Simulation summary

| Crystal | Symmetry | System | experiment | Method | Result |
|---|---|---|---|---|---|
| trigonal ScY2C2 | P-3m1, no. 164 | spin-orbit: if heavy | - | phonons alone in r²SCAN, at 300 K | phonon-limited electrical resistivity at room temperature 32.98 μΩ·cm; electron mean free path λ at room temperature (r2SCAN, with any SOC correction) 11.6 nm |
| NaCaCu2H6 | Fm-3m | spin-orbit: if heavy | - | phonons alone in r²SCAN, at 300 K | phonon-limited electrical resistivity at room temperature 8.14 μΩ·cm; electron mean free path λ at room temperature (r2SCAN, with any SOC correction) 26.7 nm |
| orthorhombic ordered NiSb0.5As0.5 | Pmmn, no. 59 | spin-orbit: if heavy | - | the Boltzmann equation for a metal (on r²SCAN's electron-phonon coupling, with PBEsol's spin-orbit correction) | phonon-limited electrical resistivity at room temperature 14.33 μΩ·cm; phonon-limited resistivity at room temperature along the most conductive direction (r2SCAN, with any spin-orbit correction) 13.50 μΩ·cm; maximum-to-minimum directional resistivity ratio from r2SCAN with any spin-orbit coupling correction 1.14; electron mean free path λ at room temperature (r2SCAN, with any SOC correction) 7.2 nm; Drude relaxation time at room temperature (r2SCAN, with any spin-orbit correction) 9.2 fs; ρ(300 K) for 8 nm × 8 nm wire (r2SCAN, SOC-corrected where applicable) 24.9 μΩ·cm |
| nickeline (nickel arsenide) | - | spin-orbit: if heavy | resistivity = 34 μΩ cm (powder, 300 K, four-lead) | phonons alone in r²SCAN, at 300 K | phonon-limited electrical resistivity at room temperature 14.68 μΩ·cm; electron mean free path λ at room temperature (r2SCAN, with any SOC correction) 6.3 nm |